Task: estimate the r2SCAN+rVV10 result for tetragonal Al2ZnGeN4 (#121).
Answer: atomic volume 10.8 Å³ per atom

Q: What does r²SCAN give for cubic gadolinium arsenide (#225)?
A: The density ρ is 7.55 g/cc, the cohesive energy is 5.19 eV atom⁻¹ and the total DOS at the Fermi energy is 0.073 per eV per atom.

Task: estimate the r²SCAN result for BaNi12Si6 (R-3m).
Answer: density ρ 6.67 g/cc, ΔE vs. competing phases 74 meV/atom, cohesive energy 4.96 eV atom⁻¹ and total DOS at the Fermi energy 0.58 per eV per atom

Q: What does r²SCAN give for the (111) surface of HfZn (Pm-3m)?
A: The work function is 4.00 eV.

Task: estimate the r²SCAN result for the (111) surface plane of cubic LiCs2SbCl6 (#225) (remark: may be polar).
Answer: surface energy σ 0.32 J/m²

Task: estimate the AMSET (on r2SCAN's bands) result for MgCdSe2 (Pmn21) (light: 450, lifetime: 1, gap: G0W0, bands: semilocal).
Answer: μn in the cell 202.3 cm² V⁻¹ s⁻¹ and hole mobility μp in the solar cell 17.7 cm² V⁻¹ s⁻¹

Task: estimate the r²SCAN result for tetragonal Al3Mn (#139).
Answer: density ρ 3.94 g/cc, ΔE vs. competing phases 2 meV/atom, cohesive energy 3.73 eV atom⁻¹ and total DOS at the Fermi energy 0.39 per eV per atom
When Al3Mn (phase not stated) is measured, the density is 3.896 g/cm³ (X-ray).

Task: estimate the OFR2 result for Ni3Zn (I4/mmm).
Answer: magnetic moment 0.32 μ_B/atom

Q: What does LDA give for tetragonal LiSiBO4 (#82) (compare: elements)?
A: The V_LDA is 9.11 Å³ per atom and the LDA formation energy is -2.907 eV atom⁻¹.
Experiment gives it a volume of 9.29 Å³/atom (diffraction).

Task: estimate the r²SCAN result for monoclinic InZn2CuSe4 (#8).
Answer: atomic volume 23.7 Å³ per atom

Q: What does r²SCAN give for orthorhombic Pd5Mn (#65)?
A: The elastic shear modulus is 62 GPa and the modulus of elasticity is 166 GPa.

Task: estimate the HSE result for 4H-barium manganite.
Answer: E_f -2.28 eV atom⁻¹

Task: estimate the r2SCAN+U result for the (0001) surface of MnSb2O6 (P-31m) (remark: may be polar).
Answer: surface energy σ 1.81 J/m²

Task: estimate the HSE06 fit to orders, Monte Carlo result for orthorhombic Cu3SiO4 (#67) (transition: Néel).
Answer: Néel temperature from HSE06 energy mapping 28 K

Q: What does rev-vdW-DF2 give for SiSe (Cmc21)?
A: The density ρ is 3.66 g/cc and the ΔE vs. competing phases is 37 meV/atom.

Q: What does r²SCAN give for AlZrN2 (R-3m)?
A: The density ρ is 5.92 g/cc, the ΔE vs. competing phases is 337 meV/atom, the cohesive energy is 6.17 eV atom⁻¹ and the total DOS at the Fermi energy is 0.24 per eV per atom.

Task: estimate the r2SCAN+rVV10 result for the (001) surface of ZnSnSbP (I212121).
Answer: surface energy σ 0.66 J/m²

Task: estimate the r2SCAN+rVV10 result for tetragonal CuNb2Si2 (#127).
Answer: density ρ 6.93 g/cc, ΔE vs. competing phases 180 meV/atom, cohesive energy 5.87 eV atom⁻¹ and total DOS at the Fermi energy 0.72 per eV per atom

Task: estimate the r2SCAN+rVV10 result for the (101) surface of H5As3O10 (P-1).
Answer: surface energy σ 0.55 J/m²

Task: estimate the HSE result for tetragonal LiPN2 (#122).
Answer: E_f -0.89 eV atom⁻¹

Q: What does G0W0 from r2SCAN, before the exciton give for ZrSnO4 (Cmmm)?
A: The one-shot GW bandgap before subtracting the exciton binding energy is 4.36 eV.

Q: What does r²SCAN give for rhombohedral Ni3Mo2Ge (#166)?
A: The magnetic moment is 0.21 μ_B/atom.

Task: estimate the r2SCAN+U result for orthorhombic VTi2O4 (#43).
Answer: calculated E_gap 0.62 eV

Task: estimate the r²SCAN result for the (010) surface of Co2CuGe2 (Pmma).
Answer: surface energy σ 1.47 J/m²

Q: What does HSE give for GaInO3 II?
A: The calculated direct band gap is 3.58 eV.
Experimentally, GaInO3 (β-Ga2O3 type, C2/m) has a band gap of 3.3 eV (approximate).

Q: What does HSE give for pyrite-type cobalt phosphosulfide?
A: The calculated direct band gap is 2.46 eV.

Q: What does PBEsol+Gutzwiller give for orthorhombic AlMn4V3 (#47) (bands: pbesol)?
A: The Gutzwiller mass enhancement m*/m is 1.22, the γ per f.u. (Gutzwiller) is 27.8 mJ/(mol K²) and the single-component local moment m_rms of the most magnetic site within the Gutzwiller approximation (GA) is 1.87 μ_B.

Task: estimate the PBEsol+DMFT at 600 K, paramagnetic result for rhombohedral manganese orthotellurate (#148).
Answer: highest DMFT-calculated instantaneous local moment along the quantization axis 4.87 μ_B, largest dynamically screened local magnetic moment along a single axis in the paramagnetic phase (DMFT) 4.85 μ_B and DMFT band gap in the paramagnetic phase 2.74 eV
When it is measured, the optical gap is 2.6 eV (from a plot for an indirect gap, at room temperature, by diffuse reflectance, on a powder).

Task: estimate the r2SCAN+rVV10 result for rhombohedral Ca2NI (#166).
Answer: magnetic moment 0.00 μ_B/atom

Q: What does r2SCAN+rVV10 give for SrZnAsF (P4/nmm)?
A: The atomic volume is 18.8 Å³ per atom.

Task: estimate the r²SCAN result for hexagonal CrTiAs (#189).
Answer: atomic volume 14.9 Å³ per atom

Q: What does r²SCAN give for orthorhombic GaS2H (#33)?
A: The E_f is -0.56 eV atom⁻¹.